{"formula": "Li2Mg5In2O9", "sg": "Cm", "xc": "r2SCAN+rVV10", "volume [Å³ per atom]": 10}
{"formula": "orthorhombic tin selenide SnSe₂", "sg": "Pnma", "experimental value": "SnSe2 (P-3m1): volume = 25.74 Å³/atom (diffraction)", "xc": "r2SCAN", "volume [Å³ per atom]": 27}